ordered Cd0.5Zn0.5S [P3m1] by vdW-DF-C09 -> volume 22.3 Å3/atom
TiZn2 [P63/mmc], -1.5% uniaxial strain along [11-20] by TPSS -> magnetic moment 0.42 μ_B/atom
TaWO4 [Cmmm] by PBEsol -> lowest zone-center optical phonon frequency (negative if imaginary) 125.1 cm-1
Mn2Rh2SbAs3 [Pm] by vdW-DF2 (remark: doubtful: it includes the strain energy of another functional's geometry) -> ΔE_f 0.10 eV atom⁻¹
ordered AlAs0.5Sb0.5 [R3m] by RPBE -> directionally averaged hole effective mass (harmonic mean) 0.189 m₀
1T-niobium ditelluride [P-3m1], -3% biaxial strain in the (0001) plane by PBE+D3(BJ) -> strain along the (0001) plane normal 3.063 %
fluorite-type silicon dioxide by PBE+D3 -> calculated VBM–CBM gap 1.91 eV [experiment: SiO2 (quartz, P3121): band gap 9.0 eV (approximate)]
IrCo3 [Cmc21], -0.8% biaxial strain in the (001) plane by PET-OMat-S (machine-learned potential) -> energy difference ΔE with respect to the unstrained lattice 1.742 meV atom⁻¹, direction-averaged in-plane stress σ_ip (positive for tension) -2.916 GPa
Li2TaNbS6 [R-3], -1.5% uniaxial strain along [0001], other dimensions held by PBEsol -> density of states within about 0.2 eV of the Fermi energy 0.060 states/eV per atom, energy difference ΔE with respect to the unstrained lattice 1.880 meV atom⁻¹, stress along the uniaxial loading direction (positive for tension) -1.983 GPa
BaMnSb2 [I4/mmm] by LDA (remark: not the ground state) -> density of states within about 0.2 eV of the Fermi energy 0.934 states/eV per atom, near-E_F spin polarization -15.76 %, largest local magnetic moment (spin contribution) 3.632 μB [experiment: ordered moment 3.95 μB (for Mn, at 4 K, by neutron diffraction, on a single crystal)]
AgCuAu2Sn2 [Cmcm], +2.4% biaxial strain in the (001) plane by r2SCAN -> density of states within about 0.4 eV of the Fermi energy 0.324 states/eV per atom, direction-averaged in-plane stress σ_ip (positive for tension) 2.613 GPa
MnFeCo6 [P4/mmm] by WC -> magnetic moment 1.64 μ_B/atom
ScGaO3 [Cm] by PBE (remark: without LO-TO splitting) -> highest Γ-point phonon frequency 716 cm-1
YGe2NbO8 [I-4] by PBEsol (remark: doubtful) -> electron effective mass 1.65 m₀
iron diselenide [P-3m1] by LDA (remark: not the ground state) -> magnetic moment 0.44 μ_B/atom
ScTaO4 [P21] by PBE -> volume 11.0 Å3/atom